Computed values

Formula, Space group, Case, Functional, Remark, Result, expt.
Ba2Ag2AsSb, P-6m2, -, DFT (PBEsol), -, shear modulus (Hill average) 29.16 GPa; Young's modulus (Hill average) 72.76 GPa; elastic constant C11 107.4 GPa; elastic constant C12 39.87 GPa; elastic constant C13 26.30 GPa; elastic constant C33 58.01 GPa, -
intermetallic Pt6NiZn2, #69, -, PET-OMat-S (machine-learned potential), without LO-TO splitting, highest zone-center phonon frequency 223 cm⁻¹, -
vacancy-ordered double perovskite K2TiCl6, Fm-3m, "neutral Cl vacancy, 36-atom cell", hybrid DFT (HSE06), -, calculated widest gap near the Fermi level 2.065 eV; calculated gap between filled and empty levels 0.522 eV; net spin moment of the cell 1 μB; largest spin moment on one atom 0.806 μB, -
P2SbSn4, #166, "(10-11) face, 10.5 Å slab", SevenNet-0 (machine-learned potential), -, surface energy 0.19 J/m², -
tetragonal PbTiO3, P4mm, "Cd substituting for Ti, 1 in 8", r2SCAN+rVV10, -, substitution energy 9.47 eV, -
chromium gallium carbide (Cr2GaC), #166, -, hybrid DFT (HSE06), doubtful: it includes the strain energy of another functional's geometry, formation energy 0.21 eV per atom, -
Sc2Co3Si, P63/mmc, -, PBEsol+SOC, -, calculated band gap 0.00 eV, -
TaNi6Ga, P4/mmm, "W substituting for Ta, 1 in 4", DFT (PBEsol), -, substitution energy 1.22 eV, -
yttrium scandium indium nitride (Y3Sc2InN6), #12, "(100) face, 10.0 Å slab", TM, -, ionization potential 3.22 eV, -
scandium telluride (ScTe), #194, "Bi_Sc defect, 1 of 16 replaced", DFT (r2SCAN), -, density of states within about 0.4 eV of the Fermi level 0.682 states/eV per atom, -
cotunnite-type CaF2, -, -, GLLB-SC, -, calculated widest gap near the Fermi level 13.25 eV; calculated gap between filled and empty levels 13.25 eV, CaF2 (Fm-3m): band gap 12.0 eV
intermetallic La3Rh2In3, #189, "(10-10) face, 13.2 Å slab", r2SCAN+SOC, -, work function 2.52 eV, -
AsGa4In3Sb6, #1, "neutral V_Sb defect (site 2 of 6), 28 atoms per supercell", DFT (r2SCAN), -, mean outward shift of the defect site's first shell of neighbours -0.360 Å; largest shift of a host atom 1.046 Å, -
lutetium tantalum oxide (LuTaO4), #12, "(001) face, 13.4 Å slab", hybrid DFT (HSE06), -, calculated smallest direct gap 5.659 eV, -
Mg2Cd3SSe4, R3m, -, DFT (PBEsol), -, formation energy -0.85 eV per atom, -
SSe3, #1, -, RPA@r2SCAN, doubtful: it includes the strain energy of another functional's geometry, energy of mixing from Se and S in the C2221 structure 7.782 meV/atom, -